Simulation summary

With PBEsol, we obtain for ordered Mg0.25Cd0.75Te (Pm-3m) a volume per atom of 26.8 Å3/atom. Calculations on K6OSe2 (P-3m1) with LAK yield an electron effective mass m* of 0.35 m₀. Calculations on Cu5Sn (Cmmm) with LDA (VWN) yield an average DOS within approximately ±0.2 eV of the Fermi level of 0.286 states/eV per atom. With PBEsol, we obtain for VCu2 (Immm) a unit-cell edge length a of 2.444 Å, a unit cell dimension b of 3.847 Å, a unit-cell edge length c of 7.536 Å, a calculated density of 8.344 g/cm^3 and a mean NN distance of 2.444 Å. With HSE06, we obtain for Pb2Se3 (R-3c) (biaxially strained by -1% in the (0001) plane) an average DOS within approximately ±0.2 eV of the Fermi level of 0.645 states/eV per atom. With SCAN, we obtain for Mg3Zr4Al (P4/mmm) an average DOS within approximately ±0.2 eV of the Fermi level of 0.671 states/eV per atom. With vdW-DF2, we obtain for KAgCrO4 (I-4) a volume per atom of 21.4 Å3/atom. With r²SCAN, we obtain for ordered ZnSe0.5Te0.5 (Cm) a volume per atom of 25.6 Å3/atom. With BEEF-vdW, we obtain for Pd2Ni12CuAg (Cmmm) (remark: doubtful: it includes the strain energy of another functional's geometry) a formation energy from the elements of 0.09 eV atom⁻¹. Calculations on PtCd2Ag2 (Cm) with HSEsol yield a calculated VBM–CBM gap of 0.00 eV. With WC, we obtain for ScAgSe2 (R-3m) (remark: doubtful: it includes the strain energy of another functional's geometry) a formation energy from the elements of -1.11 eV atom⁻¹. Calculations on Ca2GeSb2 (Cmc21) with AK13 yield a m_h* (harmonic average over directions) of 0.349 m₀. With r²SCAN, we obtain for VNiGe (P-6m2) (sheared by +1.5% between the [0001] and [1-100] axes) an average DOS within approximately ±0.2 eV of the Fermi level of 0.999 states/eV per atom, a ⟨v_F⟩ of 1.907 10⁵ m/s, an energy relative to the unstrained structure of 0.695 meV/atom and a shearing stress (τ) of 1.176 GPa. With MEAM (force field), we obtain for CrCo8 (I4/mmm) a volume per atom of 11.1 Å3/atom. Calculations on Pb4S2SeTe (I-42m) with r²SCAN yield a volume per atom of 39.6 Å3/atom. With rMS-RPBEl, we obtain for CrPd3 (I4/mmm) (biaxially strained by -0.8% in the (001) plane) an average DOS within approximately ±0.2 eV of the Fermi level of 1.159 states/eV per atom, a degree of spin polarisation around E_F of 62.71 %, a maximum spin magnetic moment on a single atom of 3.275 μB, an energy relative to the unstrained structure of 1.046 meV/atom and an avg. in-plane stress (+ = tension) of -1.323 GPa. With GW (G0W0 from r2SCAN), we obtain for Mg2Cd4Se2S3Te (Cm) (sheared by +5.4% between the [100] and [010] axes) a calculated VBM–CBM gap of 2.14 eV. Calculations on Lu4AuCu2Ga (R-3m) with r²SCAN yield an elastic stiffness constant C33 of 156.2 GPa, an elastic stiffness constant C44 of 38.25 GPa, a ν_H of 0.303, a longitudinal acoustic velocity (polycrystalline average) of 3.576 km/s, a transverse acoustic velocity v_T in polycrystalline form of 1.901 km/s and a Debye temperature from elastic wave velocities of 232.1 K. Calculations on V2CrMn (P4/mmm) with HISS yield a bulk elastic modulus of 270 GPa. With optB88-vdW, we obtain for Ta3Cr2 (I4/mmm) a calculated VBM–CBM gap of 0.00 eV. Calculations on AlBiS2 (P2/c) with r²SCAN yield a volume per atom of 22.1 Å3/atom. With MACE-MPA-0 (machine-learned potential), we obtain for Al3Cu4 (I4/mmm) a formation energy from the elements of -0.15 eV atom⁻¹. With PET-MAD-S 1.6 (machine-learned potential), we obtain for Ca3Ga4Si2 (C2/m) (uniaxial strain ε = +2% along [100]) an energy relative to the unstrained structure of 1.918 meV/atom and a uniaxial stress σ (positive in tension) of 1.368 GPa. With vdW-DF3-opt1, we obtain for Ti2VAu (Ama2) an average DOS within approximately ±0.2 eV of the Fermi level of 0.819 states/eV per atom and a relative total energy (P42/mmc phase taken as zero) of -11.53 meV/atom. With PBEsol, we obtain for HfNbZn6 (P4/mmm) (remark: without LO-TO splitting) an ω_max(Γ) of 232 cm⁻¹. Calculations on ordered Mg0.4Cd0.6S0.8Se0.2 (I-4m2) with PET-OMat-S (machine-learned potential) yield an elastic stiffness constant C44 of 25.60 GPa, a ν_H of 0.346, a longitudinal acoustic velocity (polycrystalline average) of 4.442 km/s, a transverse acoustic velocity v_T in polycrystalline form of 2.157 km/s and a Debye temperature from elastic wave velocities of 244.7 K. With PET-MAD-S 1.6 (machine-learned potential), we obtain for ZrNbCAs (P-3m1) (P-3m1 configuration, 15% heteroatomic pairs) a Debye temperature from elastic wave velocities of 518.5 K. Calculations on GaSb (Pa-3) with PBEsol yield an average DOS within approximately ±0.4 eV of the Fermi level of 0.204 states/eV per atom, a Hill shear modulus of 29.17 GPa, an E_VRH of 73.72 GPa, an elastic stiffness constant C11 of 87.54 GPa, an elastic stiffness constant C12 of 34.14 GPa and an elastic stiffness constant C44 of 30.95 GPa. Experiment gives GaSb (F-43m) a shear modulus of 34.2 GPa (isotropic average of measured elastic constants). Experiment gives GaSb (sphalerite, F-43m) a Young's modulus of 76 GPa. Calculations on WCo2Ni (P4/mmm) (+2.4% uniaxial strain along [001]) with BLYP yield a ⟨v_F⟩ of 2.430 10⁵ m/s. With TASK, we obtain for YAsTe (Pnma) (remark: doubtful) a reflectance R at λ = 589 nm of 37.96 % and an absorption index k at 589 nm of 1.235. With PET-OMat-S+D3(BJ) (machine-learned potential), we obtain for In2SeS (R3m) a Hill shear modulus of 10.99 GPa, an E_VRH of 29.18 GPa, an elastic stiffness constant C11 of 72.19 GPa, an elastic stiffness constant C12 of 21.18 GPa, an elastic stiffness constant C13 of 12.32 GPa and an elastic stiffness constant C33 of 35.55 GPa. Calculations on ordered InSb0.5As0.5 (P-6m2) with r²SCAN yield a volume per atom of 25.9 Å3/atom.